Formula; Space group; System; Theory; Remark; Result; lab value
CoPtAgCu; Pmm2; -; hybrid DFT (HSE06); without LO-TO splitting; maximum zone-center phonon frequency (no LO-TO splitting) 213 cm⁻¹; -
CuS; C2/c; -; WC; -; calculated band gap 0.00 eV; -
wurtzite-stannite Cu2CdGeS4; Pmn2_1; -; GLLB-SC; -; hole effective mass (harmonic mean over directions) 0.506 m₀; -
CBr3F3Ge; C2/m; at p = 3 GPa; PET-OMat-S+D3(BJ) (machine-learned potential); -; V/N 20.2 Å^3/atom; -
Heusler Co2FeGa; -; -; DFT (r2SCAN); -; "lattice constant a 5.671 Å; calculated density 8.864 g cm⁻³; mean nearest-neighbor separation 2.456 Å"; a = 5.737 Å (L2_1)
Cs2PbHgCl6; Fm-3m; -; TASK; -; hole effective mass (harmonic mean over directions) 0.503 m₀; -
ScTi4Ga5; P4/mmm; -; PET-OMat-S (machine-learned potential); -; "C44 91.87 GPa; Voigt-Reuss-Hill Poisson ratio ν_VRH 0.275; speed of sound (longitudinal, polycrystalline) 5.427 km/s; polycrystalline shear wave velocity 3.023 km/s; Debye temperature from elastic constants 395.1 K"; -
VNi5As; P4/mmm; -; SevenNet-0 (machine-learned potential); -; "Hill shear modulus 55.65 GPa; Young's modulus (Voigt–Reuss–Hill average) 152.4 GPa; C11 227.7 GPa; C12 171.4 GPa; C13 174.1 GPa; C33 254.1 GPa"; -
InGaBi2; P3m1; -; BEEF-vdW; -; V/N 38.1 Å^3/atom; -
FeGe2C6P6; P-31m; -; r²SCAN+rVV10; doubtful; effective mass of electrons 0.41 m₀; -
V2CrRuN4; P3m1; -1.2% uniaxial strain along [1-100]; DFT (PBEsol); -; V/N 8.5 Å^3/atom; -
HgCuBrI; P3m1; -; DFT (PBEsol); -; ΔH_f -0.19 eV/atom; -
Sn3Si6C; Imm2; (001) biaxial strain, ε = +1%; DFT (PBEsol); doubtful: the k-mesh, or the interpolation on it, may be too coarse; near-Fermi-level density of states (DOS, window half-width ≈ 0.2 eV) 0.135 states/eV per atom; -
Rb3TaCO8; Cm; -; HSE06+BSE; -; binding energy of the lowest zero-momentum exciton 3.919 eV; -
Cd3Zn3S2Se4; Pm; (001) biaxial strain, ε = +1.6%; DFT (r2SCAN); -; V/N 25.0 Å^3/atom; -
K3Mg2F7; I4/mmm; (001) biaxial strain, ε = -2%; PET-OMAD-S (machine-learned potential); -; V/N 13.5 Å^3/atom; -
SnSe2; R-3m; -; DFT (LDA); -; "near-Fermi-level density of states (DOS, window half-width ≈ 0.2 eV) 0.240 states/eV per atom; mean carrier speed at the Fermi energy 3.166 10⁵ m/s; Hill shear modulus 16.38 GPa; Young's modulus (Voigt–Reuss–Hill average) 42.09 GPa; C11 103.3 GPa; C12 32.03 GPa"; -
HfZrS3Se; Pm; -; vdW-DF2; -; minimum optical phonon frequency ω_min at the Γ point (imaginary modes negative) 51.23 cm⁻¹; -
SnO2; I-42d; -; GAM; -; "Hill shear modulus 7.58 GPa; Young's modulus (Voigt–Reuss–Hill average) 19.85 GPa; C11 35.15 GPa; C12 3.10 GPa; C13 14.83 GPa"; SnO2 (P42/mnm): shear modulus 101.8 GPa (single crystal, average of measured elastic constants), Young's modulus 230 GPa (typical, dense ceramic)
La2FeAlSe6; Fm-3m; -; DFT (PBEsol); doubtful; highest spin magnetic moment among all atomic sites 2.006 μB; -
Tl2O; R-3m; +0.75% [11-20] uniaxial strain; rev-vdW-DF2; -; V/N 23.4 Å^3/atom; unstrained Tl2O (R-3m): volume 22.51 Å³/atom (diffraction)
BaMgLa2O5; Immm; -; rSCAN; -; effective mass of electrons 0.85 m₀; -
Fe2WCSn; P4/mmm; (001) biaxial strain, ε = +1%; DFT (LDA); -; "near-Fermi-level density of states (DOS, window half-width ≈ 0.2 eV) 0.820 states/eV per atom; spin polarisation near the Fermi level -26.30 %; highest spin magnetic moment among all atomic sites 1.486 μB; orbital moment of the most magnetic element 0.075 μB; energy relative to the unstrained structure 1.968 meV atom⁻¹; avg. in-plane stress (+ = tension) 3.610 GPa"; -
MnRh3O8; R-3m; -; GAM; doubtful: it includes the strain energy of another functional's geometry; ΔH_f -0.51 eV/atom; -